Computed values

PET-OMAD-S (machine-learned potential) gives TiNbCN (P4/mmm) a lowest optical phonon at the zone centre (negative if imaginary) of 210.6 cm⁻¹. DFT-PBE predicts that Cd5ZnO6 (P-6m2) has a volume of 15.4 Å³/atom. PBE+D3(BJ) predicts that SbAs7 (Pm) (ε_biax = +1.5% in the (100) plane) has a lattice constant a of 6.611 Å, a lattice constant b of 3.909 Å, a lattice constant c of 7.308 Å, a density of 5.999 g/cm³, a mean distance to the nearest neighbour of 2.554 Å and a shortest distance from Sb to its first shell of neighbours of 2.692 Å. Tersoff (force field) predicts that 6H-SiC (P6_3mc) (P63mc (form 2) before relaxation) has a volume of 10.4 Å³/atom. Measurements on it find a volume of 10.36 Å³/atom (6-layer polytype, diffraction). WC gives CoPdCu (P-3m1) (-0.75% biaxial strain in the (0001) plane) a magnetic moment of 0.63 μB/atom. PBE+D3 predicts that As4O3S3 (C2) has a hole mass (harmonic mean over directions) of 1.679 m_e. PBE+D3(BJ) gives SbTaBi2I2 (P-6m2) a density of 9.490 g/cm³, a mean distance to the nearest neighbour of 3.074 Å, a lattice constant a of 3.601 Å, a lattice constant c of 15.19 Å and a mean distance from the I site to its 3 nearest neighbours of 3.161 Å. DFT (LDA) gives tetragonal CsO2 (ε_biax = -2.4% in the (001) plane) a calculated band gap of 0.00 eV.